Calculations on intermetallic AuCd₂Ga (#160) with PET-OMAD-S (machine-learned potential) (remark: without LO-TO splitting) yield an ω_max(Γ) of 149 cm⁻¹. Calculations on the zirconium vanadium carbide Zr₂VC (#187) with DFT (PBEsol) (remark: without LO-TO splitting) yield an ω_max(Γ) of 604 cm⁻¹. With DFT (r2SCAN), we obtain for intermetallic Y₃Ru₂Ni (#123) (+1% isotropic strain within the (110) plane) (remark: without LO-TO splitting) an ω_max(Γ) of 216 cm⁻¹. Experiment gives unstrained C (hexagonal graphite, P63/mmc) a highest zone-centre phonon of 1588 cm⁻¹ (infrared spectroscopy). With BEEF-vdW, we obtain for graphite (C) (#194) (+3.6% [112̄0]/[0001] shear strain) (remark: doubtful: it relaxed to a cell whose proportions differ from the given one's by over 8%; without LO-TO splitting) an ω_max(Γ) of 1568 cm⁻¹.